Within HSE, tetragonal ordered Sn0.125Ge0.75Si0.125 [P-42m] is found to have a volume of 23.9 Å³/atom.
cubic iron diboride [P213] was studied in r²SCAN, where its volume equals 7.9 Å³/atom. Measurements on FeB2 (P6/mmm) find a volume of 8.12 Å³/atom (diffraction).
rhombohedral Ba2Zr7O16 [R-3] was studied in r²SCAN, where its volume equals 13.2 Å³/atom.
orthorhombic potassium bismuthate [Cmcm] was studied in HSE, where its volume equals 17.6 Å³/atom.
Within r²SCAN, V6CN [P42nm] is found to have a volume of 11.6 Å³/atom.
monoclinic Ba2Sr2ZrW3O6N6 [Cc] was studied in r²SCAN+rVV10, where its volume equals 13.9 Å³/atom.
orthorhombic NiHfF7 [P212121] was studied in r²SCAN+rVV10, where its volume equals 11.9 Å³/atom.
triclinic La5Al3Ti3O18 [P-1] was studied in HSE, where its volume equals 11.6 Å³/atom.
Within r²SCAN, cubic Tm4Rh7Ge6 [Im-3m] is found to have a volume of 16.7 Å³/atom.
Within r²SCAN+rVV10, triclinic (N2O)(SO2F2)2 [P1] is found to have a volume of 14.1 Å³/atom.
Within r²SCAN, orthorhombic Si2AsH4 [Fddd] is found to have a volume of 31.0 Å³/atom.
rhombohedral ordered Hf0.5Ti1.5S3 [R-3] was studied in r²SCAN+rVV10, where its volume equals 18.2 Å³/atom.
Within r²SCAN+rVV10, K2CaZrTe4 [P2/m] is found to have a volume of 33.9 Å³/atom.
Within r²SCAN+rVV10, MoCd7As16 [I222] is found to have a volume of 24.8 Å³/atom.
ErNb4Se8 [P63/mmc] was studied in r²SCAN+rVV10, where its volume equals 22.4 Å³/atom.
tetragonal InGaAl2Sb4 [I-42m] was studied in r²SCAN, where its volume equals 30.6 Å³/atom.
orthorhombic europium(II) fluoride [Pnma] was studied in r²SCAN, where its volume equals 14.7 Å³/atom. In the lab, EuF2 (Fm-3m) shows a volume of 16.23 Å³/atom (diffraction).
Within r²SCAN+rVV10, monoclinic BaSc2ZrS6 [C2/m] is found to have a volume of 26.5 Å³/atom.
orthorhombic BiMoO4Cl [Pca21] was studied in r²SCAN+D4, where its volume equals 16.0 Å³/atom.
Within r²SCAN+rVV10, orthorhombic Na2GeSe3 [Cmc21] is found to have a volume of 28.3 Å³/atom.
Within GGA-PBEsol, orthorhombic DyRuB2 [Pnma] is found to have a volume of 12.1 Å³/atom.
monoclinic Ca3CoAs4O14 [C2] was studied in r²SCAN+U, where its volume equals 13.6 Å³/atom.
rhombohedral Ag3Bi4O12 [R-3] was studied in r²SCAN, where its volume equals 14.3 Å³/atom.
Within r²SCAN, LaAu3O6 [C2/c] is found to have a volume of 14.7 Å³/atom.
rhombohedral Ca2BiTaO6 [R3] was studied in r²SCAN, where its volume equals 14.1 Å³/atom.
Within r²SCAN, cubic ScZr3O3 [Pm-3m] is found to have a volume of 13.3 Å³/atom.
Na3Pd4Ge4 [I-43m] was studied in r²SCAN, where its volume equals 20.2 Å³/atom.
Within r²SCANh, Zn2Ta2O7 [C2/m] is found to have a volume of 13.4 Å³/atom.
wurtzite manganese(II) oxide [P63mc] was studied in r²SCAN+U, where its volume equals 13.3 Å³/atom. In the lab, it shows a volume of 13.26 Å³/atom (diffraction).
tetragonal Na2Fe2Co5Ni3P6 [P-4m2] was studied in r²SCAN, where its volume equals 12.9 Å³/atom.
Within r²SCAN+rVV10, Rb2HgSe [Fm-3m] is found to have a volume of 33.9 Å³/atom.
Within r²SCAN, NaTi3O2N2 [R-3m] is found to have a volume of 10.0 Å³/atom.